With r2SCAN meta-GGA, we obtain for Ru2Ir3Ag3 (space group Pmm2) (remark: doubtful: it includes the strain energy of another functional's geometry) a formation energy of 0.44 eV atom⁻¹. Calculations on MnPd3 (space group P6_3/mmc) with HSE06 hybrid DFT yield a volume of 15.2 Å^3/atom. In the lab, MnPd3 (I4/mmm) shows a volume of 14.83 Å³/atom (diffraction). With HSE06 hybrid DFT, we obtain for Ba2Al2O5 (space group P4/mmm) a mass per unit volume of 5.699 g/cm3, a mean nearest-neighbour distance of 2.066 Å, an a-axis lattice constant of 3.827 Å, a unit-cell edge length c of 8.128 Å and a mean bond length between the Al site and its 5 nearest neighbours of 1.916 Å. Calculations on HfSiO4 (space group P-4m2) with PBE0 yield a calculated smallest direct gap of 4.949 eV. With DFT-LDA, we obtain for PbZnSe2 (space group Pmmn) a formation energy of -0.44 eV atom⁻¹. With SCAN+rVV10, we obtain for Al (space group Pa-3) (remark: doubtful) a D(E) averaged from about 0.2 eV below to about 0.2 eV above EF of 0.398 states/eV per atom. Calculations on SrTiV2O8 (space group P-3m1) (started as P-3) with DFT (PBEsol) yield a relative energy vs. the P-3m1 polymorph of 0.00 meV/atom. Calculations on Fe2Si (space group P-3m1) ((0001) biaxial strain, ε = +1%) with DFT (PBEsol) yield a strain along the (0001) plane normal of -0.592 %. With GW (G₀W₀@HSE06), we obtain for Sr2ZrSnO6 (space group P4/mmm) a calculated band gap Eg of 5.11 eV. Calculations on MnCoGe (space group P6_3/mmc) (uniaxial strain ε = -0.75% along [11-20]) with DFT (PBEsol) yield a unit-cell edge length c of 5.025 Å, a mass per unit volume of 8.840 g/cm3, a mean nearest-neighbour distance of 2.380 Å, a shortest Co–X distance (X in the first shell) of 2.313 Å, a distance from Co to its farthest first-shell neighbor of 2.647 Å and an average strain perpendicular to the loading direction of 0.219 %. As measured, unstrained MnCoGe (P63/mmc) has a = 4.067, c = 5.284 Å (neutron diffraction). Calculations on NaSrSbCl6 (space group P312) with MACE-MPA-0+D3(BJ) (machine-learned potential) yield a stiffness matrix element C44 of 9.03 GPa, a polycrystalline Poisson's ratio ν (Hill average) of 0.310, a longitudinal acoustic velocity (polycrystalline average) of 3.263 km/s, a polycrystalline shear wave velocity of 1.713 km/s and a Debye temperature from elastic constants of 185.3 K. With mTASK, we obtain for SrSbO3 (space group C2/m) an electron effective mass m* of 0.31 m₀. Calculations on HfCuSn (space group P-62m) with OFR2 (remark: doubtful: the k-mesh, or the interpolation on it, may be too coarse) yield a D(E) averaged from about 0.2 eV below to about 0.2 eV above EF of 0.455 states/eV per atom. With SG4, we obtain for Ba3Sn5 (space group Cmcm) (+1% biaxial strain in the (001) plane) a volume of 33.9 Å^3/atom. In experiments on unstrained Ba3Sn5 (Cmcm), the volume is 34.51 Å³/atom (diffraction). With TPSS, we obtain for Y2Pt (space group Pnma) (remark: doubtful: it includes the strain energy of another functional's geometry) a formation energy of -0.88 eV atom⁻¹. Calculations on C6Cl4S4 (space group P2_1/c) with DD-r2SCANH yield a calculated smallest direct gap of 3.201 eV.